r²SCAN predicts that Mo2RuNi (P4/mmm) has a volume of 13.7 Å³ per atom. HSE06 gives ordered Cs0.5K0.5S (Imm2) (constrained to the CsRbS2 lattice) a theoretical band gap of 2.81 eV. r²SCAN+rVV10+SOC predicts that AcZn2VN4 (I-42m) has a theoretical band gap of 1.44 eV. DD-r²SCANH predicts that GaAl2As2Sb (I-4m2) ([100] axis strained by +2.25%, remaining dimensions unchanged) has a theoretical band gap of 1.46 eV. r²SCAN predicts that SrLiSF (P4/nmm) (remark: doubtful) has a hole mass (harmonic mean over directions) of 1.009 m_e. r²SCAN+SOC gives magnesium boronitride (Mg3BN3) (P4/mmm) an electron effective mass of 0.30 electron masses. HSE06 gives TlIn4Br5 (Immm) (remark: doubtful) an electron effective mass of 0.30 electron masses. HSE06 gives Na2BaSrAs2 (P-4m2) a volume of 33.0 Å³ per atom. Tersoff (force field) predicts that WZ gallium monoarsenide (under biaxial strain of +1.5% in the (11-20) plane) (remark: without LO-TO splitting) has a highest zone-center phonon of 341 cm⁻¹. In experiments on GaAs (P63mc), the highest zone-centre phonon is 267 cm⁻¹ (nanostructure, Raman scattering at room temperature). r²SCAN predicts that Ti2Bi (I4/mmm) has a formation energy of -0.21 eV per atom. PBEsol gives BeCd2Te3 (P3m1) (under biaxial strain of +1.2% in the (0001) plane) a lowest optical phonon at the zone centre (negative if imaginary) of 21.06 cm⁻¹. r²SCAN+D4 gives strontium zincate (SrZnO2) (Pnma) a mean electronic relative permittivity of 3.879 and a long-wavelength refractive index (mean over directions) of 1.970. PET-OMAD-S (machine-learned potential) predicts that Ti2AlC (R-3m) has a volume of 13.7 Å³ per atom. PBEsol gives ordered Rb0.75K0.25BrF (Amm2) a longitudinal speed of sound in a polycrystal of 2.960 km/s, a transverse speed of sound in a polycrystal of 1.480 km/s and an elastic Debye temperature of 167.7 K. PBEsol predicts that ordered Mg0.75Zn0.25O (Pm-3m) has a volume of 9.4 Å³ per atom. PET-OMat-S (machine-learned potential) gives VNi2Si2 (I4/mmm) a shear modulus (Hill average) of 48.22 GPa, a Young's modulus (Hill average) of 132.7 GPa, an elastic constant C11 of 206.3 GPa, an elastic constant C12 of 181.4 GPa, an elastic constant C13 of 130.5 GPa and an elastic constant C33 of 320.6 GPa. PBEsol predicts that Ba3AlO4F (I4/mcm) has an elastic Debye temperature of 346.9 K. r²SCAN0 gives Sc3In2N5 (R-3m) a theoretical smallest direct gap of 4.054 eV. r²SCAN+D3(BJ) gives MgBi2Te4 (R-3m) a theoretical smallest direct gap of 1.036 eV. optB86b-vdW predicts that Zn9Al2Ga (P-1) (remark: doubtful: it includes the strain energy of another functional's geometry) has an energy of mixing from Zn3Al and Zn3Ga in the C2/m structure of 0.113 meV/atom. HISS gives Ga4AlInAs2Sb4 (C2) a volume of 27.3 Å³ per atom. PBEsol gives ordered Ba0.5Sr0.5LaPt4 (Immm) a volume of 23.3 Å³ per atom. r²SCAN predicts that Al4BiAsSb2 (R3m) has a density of 4.643 g/cm³, a mean distance to the nearest neighbour of 2.606 Å, a lattice constant a of 4.313 Å, a lattice constant c of 42.32 Å and a mean distance from the Bi site to its 4 nearest neighbours of 2.701 Å. PET-OMat-S (machine-learned potential) predicts that TeSe2 (P4_12_12) has a volume of 32.3 Å³ per atom. MS-B86bl predicts that NaInZrF6 (P312) has a formation energy of -2.96 eV per atom. AM05 predicts that LiTiIrSn (F-43m) has a static dielectric constant of 31.5. r²SCAN+SOC predicts that V2Ni2PtPd (Pmm2) (-1.5% biaxial strain in the (100) plane, other dimensions held) has a theoretical band gap of 0.00 eV. r²SCAN predicts that Y4ZrSc3P4 (C2/m) has a mean distance from Sc to its 8 nearest neighbours of 2.841 Å and a mean distance from Zr to its 8 nearest neighbours of 2.841 Å. PBEsol predicts that CsScGeBr6 (P312) has a lowest optical phonon at the zone centre (negative if imaginary) of 22.04 cm⁻¹, a mean electronic relative permittivity of 3.679, a long-wavelength refractive index (mean over directions) of 1.918 and a birefringence (extraordinary less ordinary index) of -0.307. rMS-RPBEl gives Cu3AsS4 (P-43m) a theoretical band gap of 0.00 eV. In experiments on Cu3AsS4 (phase not stated), the band gap is 1.24 eV (298 K). r²SCAN+rVV10 predicts that Pb2Cd2S3Se (R-3m) has a theoretical smallest direct gap of 1.218 eV. PET-MAD-S 1.6 (machine-learned potential) predicts that CdPb4S2Se3 (Imm2) (constrained to the CdHg4S2Se3 lattice) (remark: without LO-TO splitting) has a highest zone-center phonon of 287 cm⁻¹.